Task: estimate the GGA-PBE result for Mo₆Co₆B (Fd3̄m).
Answer: cell parameter a 10.89 Å

Q: What does MACE-MPA-0 (machine-learned potential) give for ordered Cd₀.₅Zn₀.₅O (P3m1)?
A: The V/N is 14.6 Å³/atom.

Q: What does GGA-PBEsol give for Sb₂RuAlO₆ (C2/m) (12 GPa)?
A: The cell parameter a is 5.602 Å, the unit-cell parameter b is 5.217 Å, the lattice parameter c is 7.440 Å, the D_calc is 7.157 g cm⁻³ and the average distance from each atom to its closest neighbor is 1.911 Å.

Q: What does GGA-PBEsol give for PbCdTe₂ (P4̄m2) (remark: without LO-TO splitting)?
A: The highest-frequency Γ mode without LO–TO splitting is 133 cm^-1.

Q: What does DFT-LDA give for Tl2Ga2SeTe3 (Fmm2) (+2% biaxial strain in the (100) plane)?
A: The calculated Eg is 0.15 eV.

Task: estimate the GGA-PBEsol result for Fe₄N (Pm3̄m) (using the V₄N cell parameters).
Answer: mean density of states in a window of roughly ±0.2 eV centred on EF 0.949 states/eV per atom, near-EF spin polarization -68.53 % and largest atomic spin magnetic moment 2.964 μ_B
Experimentally, unstrained Fe4N (Pm-3m) has an ordered moment of 2 μB (for Fe, face-centre site).

Task: estimate the MACE-MPA-0 (machine-learned potential) result for TiMoN₂ (R3̄m).
Answer: modulus of rigidity (Hill average) 114.0 GPa, modulus of elasticity (Hill average) 301.0 GPa, second-order elastic constant C11 445.1 GPa, second-order elastic constant C12 195.3 GPa, second-order elastic constant C13 206.8 GPa and second-order elastic constant C33 398.3 GPa

Task: estimate the r²SCAN result for CaCu5-type YCu₅ (P6/mmm) ((0001) plane strained biaxially by -1%) (remark: doubtful: the average over energy may be far from the value at the Fermi level itself, and can even change the other way).
Answer: mean density of states in a window of roughly ±0.2 eV centred on EF 0.505 states/eV per atom

Q: What does GGA-PBEsol give for wurtzite InP (P6₃mc) (uniaxial [0001] strain of +1.5%) (remark: without LO-TO splitting)?
A: The highest-frequency Γ mode without LO–TO splitting is 322 cm^-1.
As measured, unstrained InP (zinc blende, F-43m) has a highest zone-centre phonon of 305 cm⁻¹ (single crystal, 300 K, Raman scattering).

Q: What does rev-vdW-DF2 give for Cu₂WS₂Se₂ (P2) (uniaxial [010] strain of +1.5%)?
A: The first-shell Cu bond distance (max.) is 2.794 Å.

Q: What does PBE0 give for Ge9Si (R3m) (-1% biaxial strain in the (0001) plane) (remark: doubtful: the k-mesh, or the interpolation on it, may be too coarse)?
A: The calculated Eg is 1.44 eV.

Q: What does GGA-PBEsol give for InGaO₃ (R32) ((0001) plane strained biaxially by +0.5%)?
A: The cell parameter a is 5.310 Å, the lattice parameter c is 13.85 Å, the D_calc is 6.850 g cm⁻³, the average distance from each atom to its closest neighbor is 2.035 Å, the smallest first-neighbour distance of oxygen is 1.986 Å and the first-shell O bond distance (max.) is 2.096 Å.

Task: estimate the BLYP result for a 2D slab of ordered FeS₀.₅Te₀.₅ (+2.4% in-plane uniaxial strain perpendicular to the shortest lattice vector) (remark: doubtful).
Answer: vacuum work function 4.12 eV

Task: estimate the r2SCAN+D3(BJ) result for NbMoReWS₈ (Pmm2) ((010) plane strained biaxially by -2%).
Answer: first-shell W bond distance (max.) 2.407 Å and out-of-plane strain normal to (010) 0.381 %

Q: What does r²SCAN give for PbSnS₂ (Pmm2)?
A: The lowest optical-branch frequency at the BZ center (negative for an imaginary mode) is -115.3 cm^-1.

Q: What does LDA+U give for GdAu₂ (P6/mmm) (3 GPa) (remark: doubtful)?
A: The mean magnitude of the group velocity on the Fermi surface is 5.351 10⁵ m/s.

Q: What does RPBE give for Al₂B₂N₃P (Cm)?
A: The calculated Eg^dir is 1.756 eV.

Q: What does r²SCAN give for SnTe (F4̄3m)?
A: The D_calc is 4.440 g cm⁻³, the average distance from each atom to its closest neighbor is 3.104 Å, the cell parameter a is 7.169 Å and the minimum nearest-neighbour distance for Sn is 3.104 Å.
Experimentally, SnTe (cubic, Fm-3m) has a density of 6.5 g/cm³ (298 K).

Q: What does r²SCAN give for W₂MoSi₆ (C2/m) ((010) plane strained biaxially by +1%)?
A: The lowest optical-branch frequency at the BZ center (negative for an imaginary mode) is 129.2 cm^-1.

Q: What does GGA-PBE give for NiPd (P3̄m1) (uniaxial [112̄0] strain of -1.5%)?
A: The net magnetic moment μ is 0.46 μ_B/atom.

Q: What does SevenNet-0+D3(BJ) (machine-learned potential) give for RbLiBi₂O₆ (R32) (remark: without LO-TO splitting)?
A: The highest-frequency Γ mode without LO–TO splitting is 613 cm^-1.

Task: estimate the MACE-MPA-0 (machine-learned potential) result for Li4SnO4 (P-1).
Answer: lowest optical-branch frequency at the BZ center (negative for an imaginary mode) 103.4 cm^-1

Task: estimate the PBE+D3 result for ordered CdS₀.₅Se₀.₅ (P3m1).
Answer: V/N 27.1 Å³/atom

Task: estimate the r²SCAN result for PHF₂ (P2₁2₁2₁) (6 GPa).
Answer: calculated Eg^dir 2.527 eV

Task: estimate the DFT-LDA result for Ga2BAs3 (Imm2) (-3% biaxial strain in the (010) plane, other dimensions held) (remark: without LO-TO splitting).
Answer: highest-frequency Γ mode without LO–TO splitting 649 cm^-1

Task: estimate the PBE+U result for SnWO5 (Pmc21) (remark: doubtful).
Answer: harmonic mean of the directional hole effective masses 4.517 m₀

Q: What does r²SCAN give for ZrVTi₂Ge₂Si₆ (C2) (using the HfZrTi₂Ge₂Si₆ cell parameters)?
A: The average distance from each atom to its closest neighbor is 2.584 Å and the mean bond length between the V site and its 10 nearest neighbours is 2.713 Å.

Task: estimate the GGA-PBEsol result for Sc₂Nb₂CN₃ (R3̄m) (-3% equibiaxial strain in (0001), other strain components zero).
Answer: calculated Eg 0.00 eV

Q: What does GGA-PBEsol give for Pt₃NiSi₄ (Cmc2₁) ((001) plane strained biaxially by -2%)?
A: The mean density of states in a window of roughly ±0.4 eV centred on EF is 0.258 states/eV per atom, the elastic strain energy is 11.59 meV atom⁻¹ and the ⟨σ∥⟩ (tension positive) is -6.782 GPa.

Q: What does r2SCAN+rVV10 give for Mo₄SSeTe₆ (P3m1) ((0001) plane strained biaxially by -0.8%)?
A: The V/N is 23.7 Å³/atom.

Q: What does GGA-PBE give for Ca₂TiPbO₆ (Amm2)?
A: The V/N is 14.5 Å³/atom.

Task: estimate the GGA-PBEsol result for HfVO4 (P-421m) (+2% biaxial strain in the (001) plane).
Answer: cell parameter a 4.777 Å, lattice parameter c 6.016 Å, D_calc 7.099 g cm⁻³, average distance from each atom to its closest neighbor 1.948 Å, smallest first-neighbour distance of hafnium 2.063 Å and first-shell Hf bond distance (max.) 2.113 Å